Calculated properties

formula & symmetry & system & method & remark & result & expt. \\
\hline
MgSe & R3m & -0.8% uniaxial strain along [1-100] & PET-MAD-S 1.6+D3(BJ) (machine-learned potential) & without LO-TO splitting & maximum zone-center phonon frequency (no LO-TO splitting) 325 cm^-1 & - \\
cubic Ti$_{6}$GaSi & Pm-3, no. 200 & - & r²SCAN & - & volume 15.8 Å^3/atom & - \\
Zr6C3N2 & C2/m & - & AM05 & - & near-Fermi-level density of states (DOS, window half-width ≈ 0.4 eV) 0.310 states/eV per atom & - \\
tetragonal SrInN & P4/nmm, no. 129 & - & LDA & - & near-Fermi-level density of states (DOS, window half-width ≈ 0.2 eV) 0.171 states/eV per atom; G$_{VRH}$ 47.87 GPa; E$_{Hill}$ 118.0 GPa; elastic constant C$_{11}$ 122.6 GPa; elastic constant C$_{12}$ 46.58 GPa; elastic constant C$_{13}$ 38.66 GPa & - \\
Cu2ZnSnS4 & I-4 & +1.2% biaxial strain in the (001) plane & HSE06 & - & calculated E$_{g}$ (direct) 1.387 eV; strain energy per atom 1.446 meV atom⁻¹; direction-averaged in-plane stress σ$_{ip}$ (positive for tension) 0.948 GPa & - \\
monoclinic Ta$_{6}$O & C2/m, no. 12 & (001) biaxial strain, ε = -1.2% & r²SCAN & - & lowest ω$_{opt}$(Γ) (< 0 if imaginary) 95.96 cm^-1 & - \\
trigonal SrNb$_{2}$O$_{6}$ (strontium metaniobate) & P-31m, no. 162 & - & r²SCAN & doubtful & directional harmonic mean hole mass ⟨1/m$_{h}$*⟩⁻¹ 3.641 m0 & - \\
monoclinic Lu$_{2}$InSn$_{3}$O$_{6}$ & C2/m, no. 12 & (010) biaxial strain, ε = -2% & r²SCAN & without LO-TO splitting & maximum zone-center phonon frequency (no LO-TO splitting) 588 cm^-1 & - \\
BaLa & P-6m2 & - & r²SCAN & doubtful & Fermi-surface average of v$_{F}$ 2.121 10⁵ m/s & - \\
monoclinic Ta$_{5}$Ni & C2/m, no. 12 & - & GGA-PBEsol & - & θ$_{D}$ from the mean sound velocity 260.6 K & - \\
tetragonal AuSn$_{2}$In & P4/mmm, no. 123 & - & GGA-PBEsol & - & E$_{f}$ 0.00 eV atom⁻¹ & - \\
rhombohedral ZnHfO$_{3}$ & R3c, no. 161 & - & B1WC & - & volume 11.3 Å^3/atom & - \\
Cd8S6TeSe & Pm & - & MACE-MPA-0 (machine-learned potential) & - & lowest ω$_{opt}$(Γ) (< 0 if imaginary) 35.38 cm^-1 & - \\
D022 VPt3 & I4/mmm & +3% biaxial strain in the (100) plane, other dimensions held & HSE06 & - & lowest ω$_{opt}$(Γ) (< 0 if imaginary) 44.82 cm^-1 & - \\
hexagonal Pd$_{3}$In & P6$_{3}$/mmc, no. 194 & - & PET-MAD-S 1.6 (machine-learned potential) & - & lowest ω$_{opt}$(Γ) (< 0 if imaginary) 55.60 cm^-1 & - \\
rhombohedral CaZnGe$_{2}$ & R-3m, no. 166 & - & AM05 & - & volume 20.7 Å^3/atom & - \\
orthorhombic Cd$_{3}$PbSe$_{4}$ & Pmmm, no. 47 & - & GGA-PBEsol & - & near-Fermi-level density of states (DOS, window half-width ≈ 0.2 eV) 0.127 states/eV per atom; G$_{VRH}$ 29.30 GPa; E$_{Hill}$ 76.44 GPa; ν$_{VRH}$ 0.304; longitudinal wave velocity of the polycrystalline aggregate 3.722 km s⁻¹; isotropic aggregate V$_{S}$ 1.974 km s⁻¹ & - \\
tetragonal ordered LiIn$_{0.5}$Ga$_{0.5}$Se$_{2}$ & I-4, no. 82 & under an applied pressure of 3 GPa & GGA-PBEsol & - & calculated energy gap 2.01 eV & - \\
Ca2MgAl6C6 & P-31m & - & PET-MAD-S 1.6 (machine-learned potential) & - & K$_{0}$ 126 GPa & - \\
orthorhombic TaPt$_{2}$ & Cmcm, no. 63 & - & r²SCAN & - & cell parameter a 8.440 Å; length of lattice vector b 4.808 Å; lattice parameter c 4.765 Å; density 19.62 g/cc; average nearest-neighbor distance 2.718 Å & a = 8.403, b = 4.785, c = 4.744 Å (diffraction, on the paper's own axes) \\
TaTiMo2 & Cmmm & - & HSE06 & - & volume 16.2 Å^3/atom & - \\
rhombohedral LiRuF$_{6}$ & R-3, no. 148 & - & r²SCAN & - & highest spin magnetic moment among all atomic sites 1.835 μ_B & - \\
orthorhombic Pb$_{2}$NiN$_{2}$ & Fmmm, no. 69 & - & r²SCAN+rVV10 & - & net magnetic moment μ 0.00 μ_B/atom & - \\
MgTe & Fm-3m & +1.5% biaxial strain in the (001) plane, other dimensions held & LDA & - & calculated E$_{g}$ (direct) 2.142 eV & unstrained MgTe (F-43m): band gap = 3.5 eV (quoted in the Experimental column of Table 1) \\